Computed values

At the SCAN level, Os2Si3 (Pbcn) shows an a of 11.120 Å, a b lattice parameter of 8.909 Å and a c lattice constant of 5.566 Å. Experimentally, it has a = 11.094, b = 8.927, c = 5.551 Å (diffraction, on the paper's own axes).

According to DFT-HSE06, Ba3P3O10Cl (Pca21) has an a of 14.341 Å and a b lattice parameter of 5.623 Å. In experiments on it, a = 14.277, b = 5.597, c = 14.159 Å (293 K, diffraction, on the paper's own axes).

According to DFT (LDA), MgO has an a of 4.160 Å. In the lab, it shows a = 4.21 Å (powder, X-ray diffraction).

According to DFT (LDA), La3Si2 (P4/mbm) has an a of 7.770 Å and a c lattice constant of 4.325 Å. Experiment gives La3Si2 (P4/mbm) a = 7.87, c = 4.5 Å.

According to B3LYP, tephroite (Mn2SiO4) has an a of 10.707 Å, a b lattice parameter of 6.302 Å and a c lattice constant of 4.930 Å. Experimentally, it has a = 10.601 Å (polycrystal, X-ray diffraction, on the paper's own axes).

At the rVV10 level, UB2 (P6/mmm) shows an a of 3.117 Å and a c lattice constant of 4.047 Å. Experimentally, UB2 (P6/mmm) has a = 3.136, c = 3.988 Å (AlB2 type).

At the HSE06+D3 level, alpha-VIr (Cmmm) shows an a of 5.607 Å, a b lattice parameter of 6.618 Å and a c lattice constant of 2.787 Å. In experiments on it, a = 5.791, b = 6.756, c = 2.796 Å (diffraction, on the paper's own axes).

According to DFT-r2SCAN, B20 MnSi has an a of 4.556 Å. Experiment gives it a = 4.56 Å (cubic).

At the BLYP level, filled skutterudite PrRu4P12 shows an a of 8.260 Å. Experimentally, it has a = 8.042 Å (filled skutterudite, 300 K, synchrotron diffraction).

According to B3LYP, bcc K has an a of 5.321 Å. When it is measured, a = 5.344 Å.

According to MS2, baryte (BaSO4) has an a of 8.908 Å, a b lattice parameter of 5.449 Å and a c lattice constant of 7.178 Å. In the lab, BaSO4 (Pnma) shows a = 8.881 Å (synchrotron powder XRD, on the paper's own axes).

According to vdW-DF-cx, KGaSnSe4 (I222) has an a of 6.442 Å, a b lattice parameter of 8.110 Å and a c lattice constant of 8.115 Å.

According to HSEsol, Eu2ZnGe2OS6 (P-421m) has an a of 9.326 Å and a c lattice constant of 6.097 Å. Experimentally, it has a = 9.397, c = 6.159 Å (powder XRD).

At the DFT-r2SCAN level, Sr2CuO2Br2 (I4/mmm) shows an a of 3.974 Å and a c lattice constant of 18.017 Å. Experimentally, Sr2CuO2Br2 (I4/mmm) has a = 3.991, c = 17.136 Å (diffraction).

According to vdW-DF2, Tl2Te3 (Cc) has an a of 12.535 Å, a b lattice parameter of 7.226 Å, a c lattice constant of 10.933 Å and a β angle of 121.85 deg.

According to revTPSS, Rb4Ge(P2S6)2 (C2/c) has an a of 12.729 Å, a b lattice parameter of 8.341 Å, a c lattice constant of 24.069 Å and a β angle of 101.64 deg.